Simulation summary

When SiC (P63mc) is measured, the volume is 10.34 Å³/atom (diffraction). With Vashishta (force field), we obtain for 2H-SiC (starting from the wurtzite structure) a volume of 10.2 Å³/atom.

Experimentally, unstrained Co3La2 (Cmce) has an ordered moment of 0.35 μB (powder, for Co, neutron diffraction). With r2SCAN+rVV10, we obtain for Co3La2 [Cmce, orthorhombic] (+0.8% [001] uniaxial strain) a density of states within about 0.2 eV of the Fermi level of 0.879 states/eV per atom, a spin polarisation near the Fermi level of -28.46 % and a largest spin moment on one atom of 1.275 μB.

In the lab, Ti2Pd (I4/mmm) shows a = 3.09, c = 10.054 Å (X-ray powder diffraction). Calculations on MoSi2-type Ti2Pd [I4/mmm] with PBE yield a density of 6.926 g/cm³, a mean distance to the nearest neighbour of 2.747 Å, a lattice constant a of 3.121 Å, a lattice constant c of 9.950 Å and a mean distance from the Ti site to its 14 nearest neighbours of 2.946 Å.

Calculations on thortveitite-type Cd2As2O7 [C2/m] with HSE06 yield a theoretical smallest direct gap of 3.801 eV.

Calculations on Ag2CoSnO4 [C2/m] (spins alternating (110) planes) with LDA yield a theoretical band gap of 0.00 eV.

Calculations on Cu2MgSiO4 [P-3m1, trigonal] with PBE yield a volume of 11.0 Å³/atom.

With MACE-MPA-0 (machine-learned potential), we obtain for Sn8Ag5Au3 [Pm, monoclinic] a lowest optical phonon at the zone centre (negative if imaginary) of 18.42 cm⁻¹.

With LDA, we obtain for PbZrBa2O6 [P4/mmm, tetragonal] a lowest optical phonon at the zone centre (negative if imaginary) of 76.29 cm⁻¹.